Calculated properties

Formula & Symmetry & Case & Functional & Remark & Theoretical direct band gap [eV] & measured \\
\hline
PbF$_{2}$ & P4$_{1}$2$_{1}$2, No. 92 & on the lattice of SnF2 & GLLB-SC & - & 6.980 & unstrained PbF2 (cubic, Fm-3m): band gap 5.0 eV \\
CsSnF3 & Pm-3m & - & HSE06@PBE & - & 2.198 & - \\
ordered Ba$_{0.5}$Sr$_{0.5}$TiO$_{3}$ & P4/mmm, No. 123 & +1.5% biaxial strain in the (001) plane & DFT-PBEsol & - & 1.909 & Ba0.5Sr0.5TiO3 (alloy, Pm-3m): smallest direct gap 3.96 eV (film, optical transmittance) \\
ordered Hf$_{0.5}$Zr$_{0.5}$Sn$_{0.5}$Ge$_{0.5}$O$_{4}$ & Pm, No. 6 & -1.5% uniaxial strain along [001], other dimensions held & HSE06@PBE & - & 4.010 & - \\
Mg2AsBr & R3m & on the lattice of Mg2AsCl & DFT-HSE06 & - & 0.877 & - \\
8H-ZnS & - & - & HSE06@PBE & - & 3.421 & band gap 3.83 eV (8H) \\
Ge$_{2}$Si & I$\bar{4}$m2, No. 119 & -2% biaxial strain in the (110) plane & DFT-PBEsol & - & 0.199 & - \\
Al3GaO6 & R3 & at 8 GPa & DFT (LDA) & - & 5.280 & Al3GaO6 (alloy, R-3c): band gap 7.88 eV (film, XPS energy-loss onset) \\
ordered W$_{0.5}$Mo$_{0.5}$SSe & Cm, No. 8 & +1.6% uniaxial strain along [010] & GW (G0W0@PBE) & - & 1.722 & W0.5Mo0.5SSe (alloy, P63/mmc): optical gap 1.74 eV (nanostructure, UV-Vis absorbance) \\
ordered InSe$_{0.125}$S$_{0.125}$Te$_{0.75}$ & Cmm2, No. 35 & - & PBEsol0 & - & 1.079 & - \\
w-BN & P63mc & - & PBE0 & - & 10.65 & BN (hexagonal (h-BN), P63/mmc): smallest direct gap 6.45 eV (film, doped, 300 K, photocurrent excitation spectroscopy) \\
beta-Si$_{3}$N$_{4}$ & - & -0.8% uniaxial strain along [0001] & HSE06@PBE & - & 6.078 & unstrained Si3N4 (γ, spinel, Fd-3m): band gap 5.05 eV \\
TaNbO$_{5}$ & Cmcm, No. 63 & - & DFT-r2SCAN & - & 1.740 & - \\
ordered Mg$_{0.5}$Cd$_{0.5}$In$_{0.5}$Ga$_{1.5}$O$_{4}$ & R3m, No. 160 & - & PBE0@PBE & - & 4.255 & - \\
ordered Zr$_{0.75}$Ti$_{0.25}$Se$_{2}$ & Pmm2, No. 25 & - & PBE+U+D3(BJ) & doubtful: it relaxed to a cell whose proportions differ from the given one's by over 8% & 0.620 & - \\
zinc-blende BP & F$\bar{4}$3m, No. 216 & - & rSCAN & - & 3.606 & BP (F-43m): smallest direct gap 4.25 eV (film, photo- and electroreflectance) \\
MgO & Fm$\bar{3}$m, No. 225 & - & rVV10 & - & 4.467 & band gap 7.8 eV (direct) \\
NaCl-type SnSe & - & -0.8% biaxial strain in the (001) plane & DFT-HSE06 & - & 0.265 & unstrained SnSe (orthorhombic layered, Pnma): smallest direct gap 1.06 eV (single crystal, 300 K, spectroscopic ellipsometry) \\
PbBr$_{2}$ & Cmce, No. 64 & +2% biaxial strain in the (001) plane & PBE0@PBE & - & 4.152 & unstrained PbBr2 (Pnma): band gap 4.23 eV (from exciton spectrum) \\
Ba3WS6 & Fm-3m & - & DFT-r2SCAN & - & 0.371 & - \\
Zn$_{2}$As$_{2}$O$_{7}$ & C2/m, No. 12 & - & HSE06@PBE & - & 4.444 & - \\
GeSi$_{5}$C$_{6}$ & P3m1, No. 156 & -1.5% uniaxial strain along [11-20] & DFT (LDA) & - & 2.981 & - \\
SnZnO$_{2}$ & Pm, No. 6 & - & HSE06@PBE & - & 2.065 & - \\
cristobalite SiO$_{2}$ & P4$_{1}$2$_{1}$2, No. 92 & - & DFT-PBEsol & - & 5.552 & SiO2 (P42/mnm): optical gap 8.75 eV (single crystal, 290 K, optical absorption threshold) \\